DFT-r2SCAN predicts that rhombohedral chromium(III) fluoride (CrF3) [#167] has a lattice constant a of 4.917 Å and a lattice constant c of 13.27 Å. In experiments on it, a = 4.98, c = 13.22 Å (trigonal).

DFT-PBEsol gives orthorhombic PdBa2O3 [#71] a lattice constant a of 3.823 Å, a lattice constant b of 4.082 Å and a lattice constant c of 13.22 Å. Experimentally, it has a = 3.836, b = 4.08, c = 13.335 Å (powder X-ray diffraction, on the paper's own axes).

DFT-r2SCAN predicts that hexagonal TaBiN2S [#187] has a lattice constant a of 3.589 Å and a lattice constant c of 14.01 Å.

DFT (LDA) predicts that a film with its surfaces parallel to the (10-10) planes of gallium arsenide (GaAs) (thickness: approx. 10 Å) has a lattice constant a of 3.969 Å, a lattice constant b of 6.544 Å, a mean distance to the nearest neighbour of 2.400 Å and a height between the outermost atoms of 8.463 Å.

DFT-PBEsol predicts that W substituting for Zr in ZrTiN2 [P3m1] (1 in 9) has a lattice constant a of 3.027 Å, a lattice constant c of 5.261 Å, a mean distance from the doped site to its 6 nearest neighbours of 2.156 Å and a change in volume per atom of -1.067 %.

DFT (LDA) gives Ge substituting for In in rhombohedral AlInO3 [#161] (substituted fraction x = 1/8) a lattice constant a of 5.091 Å, a lattice constant c of 13.20 Å, a mean distance from the doped site to its 6 nearest neighbours of 2.067 Å and a change in volume per atom of -0.276 %.

PBE+D3(BJ) predicts that Ga substituting for Sn in monoclinic SnTaSe4 [#10] (substituted fraction x = 1/4) has a lattice constant a of 5.925 Å, a lattice constant b of 3.603 Å, a lattice constant c of 6.688 Å, a mean distance from the doped site to its 6 nearest neighbours of 2.638 Å and a change in volume per atom of -1.527 %.

DFT (LDA) gives a freestanding sheet of SnHfTe4 a lattice constant a of 3.867 Å, a lattice constant b of 7.063 Å, a mean distance to the nearest neighbour of 2.851 Å, a height between the outermost atoms of 3.512 Å and a mean distance from Hf to its 6 nearest neighbours of 2.838 Å.

DFT-PBE gives trigonal MoWCr2N4 [#156] a lattice constant a of 2.797 Å and a lattice constant c of 10.89 Å.

DFT-PBE gives rhombohedral ordered Mg0.5Zn0.5Se [#160] a lattice constant a of 4.146 Å and a lattice constant c of 20.37 Å.

DFT-r2SCAN gives tetragonal AlNaSi [#129] a lattice constant a of 4.107 Å and a lattice constant c of 7.304 Å. In experiments on it, a = 4.125, c = 7.368 Å (tetragonal anti-PbFCl type, single crystal, single-crystal X-ray diffraction).

PBE+D3(BJ) gives trigonal SnSSe [#156] a lattice constant a of 3.753 Å, a lattice constant c of 11.85 Å, a density of 5.282 g/cm³, a mean distance to the nearest neighbour of 2.642 Å and a mean spacing of the layers of 5.922 Å.

DFT-PBEsol predicts that orthorhombic NbVS4 [#65] has a lattice constant a of 8.217 Å, a lattice constant b of 8.277 Å, a lattice constant c of 3.215 Å, a density of 4.132 g/cm³, a mean distance to the nearest neighbour of 2.330 Å and a mean distance from Nb to its 6 nearest neighbours of 2.425 Å.

DFT-PBEsol gives TaOs2Al [Fm-3m] a lattice constant a of 6.169 Å, a density of 16.64 g/cm³, a mean distance to the nearest neighbour of 2.671 Å and a shortest distance between two atoms of 2.671 Å.

DFT-PBEsol predicts that C substituting for N (next to 1 Al and 5 Sc) in orthorhombic ordered Sc0.75Al0.25N [#65] (substituted fraction x = 1/16) has a lattice constant a of 6.197 Å, a lattice constant b of 8.818 Å, a lattice constant c of 3.106 Å, a mean distance from the doped site to its 6 nearest neighbours of 2.210 Å and a change in volume per atom of 0.709 %.

PBE+D3(BJ) gives monoclinic ordered WS0.5Se1.5 [#10] a lattice constant a of 5.616 Å, a lattice constant b of 3.246 Å, a lattice constant c of 12.64 Å, a density of 9.174 g/cm³, a mean distance to the nearest neighbour of 2.469 Å and a β of the conventional cell of 90.50 °.

DFT-PBEsol gives hexagonal manganese antimonide (MnSb) [#194] a lattice constant a of 3.990 Å and a lattice constant c of 5.463 Å. Experiment gives MnSb (P63/mmc) a = 4.13, c = 5.79 Å (NiAs type (B8)).

PBE+D3(BJ) predicts that orthorhombic SnTiF8 [#65] has a lattice constant a of 5.691 Å, a lattice constant b of 8.124 Å, a lattice constant c of 5.705 Å, a density of 4.012 g/cm³, a mean distance to the nearest neighbour of 1.892 Å and a mean spacing of the layers of 4.062 Å.

DFT-PBE predicts that Al substituting for Ge (site 2 of 5) in orthorhombic ordered Si0.125Ge0.875 [#38] (substituted fraction x = 1/28) has a lattice constant a of 4.053 Å, a lattice constant b of 8.110 Å, a lattice constant c of 11.43 Å, a mean distance from the doped site to its 4 nearest neighbours of 2.482 Å and a change in volume per atom of -0.085 %.

DFT-PBEsol gives orthorhombic iron tetraboride (FeB4) [#58] a lattice constant a of 4.480 Å, a lattice constant b of 5.274 Å, a lattice constant c of 2.991 Å, a density of 4.655 g/cm³, a mean distance to the nearest neighbour of 1.760 Å and a shortest distance between two atoms of 1.702 Å. Experiment gives it a = 4.579, b = 5.298, c = 2.999 Å (orthorhombic Pnnm, single crystal X-ray diffraction, on the paper's own axes).

DFT-r2SCAN predicts that Hg substituting for Ga in trigonal AlGaInAs3 [#156] (substituted fraction x = 1/4) has a lattice constant a of 4.123 Å, a lattice constant c of 10.19 Å, a mean distance from the doped site to its 4 nearest neighbours of 2.628 Å and a change in volume per atom of 1.612 %.

PBE+D3(BJ) predicts that HfZr2Se5Te [Cm] has a lattice constant a of 13.96 Å, a lattice constant b of 3.739 Å, a lattice constant c of 8.970 Å, a density of 6.512 g/cm³, a mean distance to the nearest neighbour of 2.687 Å and a β of the conventional cell of 105.8 °.

DFT-PBEsol gives In substituting for Sn (site 1 of 3) in NiAuSn6Bi2 [C2] (5.56% In) a lattice constant a of 6.501 Å, a lattice constant b of 11.75 Å, a lattice constant c of 6.437 Å, a mean distance from the doped site to its 7 nearest neighbours of 3.038 Å and a change in volume per atom of -0.192 %.

DFT-PBEsol gives rhombohedral silver tantalate (AgTaO3) [#167] a lattice constant a of 5.482 Å, a lattice constant c of 13.83 Å, a density of 9.323 g/cm³, a mean distance to the nearest neighbour of 2.068 Å and a shortest distance between two atoms of 1.994 Å. As measured, AgTaO3 (perovskite type) has a density of 9.244 g/cm³ (X-ray cell volume).

DFT-PBEsol predicts that vanadium substituting for W in tetragonal tungsten trioxide [#130] (substituted fraction x = 1/8) (remark: doubtful: the cells may differ in a second way, such as a distortion that only some of them made, so their differences needn't come from the stated change) has a lattice constant a of 5.370 Å, a lattice constant c of 7.618 Å, a mean distance from the doped site to its 5 nearest neighbours of 1.853 Å and a change in volume per atom of 1.005 %.

PBE+D3(BJ) gives monoclinic GaAgBr4 [#12] a lattice constant a of 12.54 Å, a lattice constant b of 3.818 Å, a lattice constant c of 6.926 Å, a density of 5.133 g/cm³, a mean distance to the nearest neighbour of 2.590 Å and a β of the conventional cell of 104.0 °.

DFT-PBEsol predicts that Al substituting for Pb (site 1 of 4) in Pb3S2Se [P-3m1] (1 in 18) has a lattice constant a of 4.188 Å, a lattice constant c of 20.51 Å, a mean distance from the doped site to its 6 nearest neighbours of 2.577 Å and a change in volume per atom of -2.029 %.

DFT-PBE gives orthorhombic Pd2CoIrAs2 [#31] a lattice constant a of 3.776 Å, a lattice constant b of 6.668 Å and a lattice constant c of 7.079 Å.

DFT-PBEsol gives monoclinic lithium zinc germanate (Li2ZnGeO4) [#7] a lattice constant a of 5.040 Å, a lattice constant b of 5.426 Å, a lattice constant c of 8.089 Å and a β of the conventional cell of 128.3 °. Measurements on it find b = 5.45 Å (single crystal, single-crystal diffraction, on the paper's own axes).

DFT-PBE predicts that trigonal SnCdPb4Te6 [#164] has a lattice constant a of 4.580 Å and a lattice constant c of 22.37 Å.

PBE+D3(BJ) gives trigonal MoW3Se4Te4 [#156] a lattice constant a of 3.386 Å and a lattice constant c of 26.52 Å.

DFT-PBE predicts that tetragonal AlGaIn2N4 [#82] has a lattice constant a of 4.778 Å and a lattice constant c of 9.365 Å.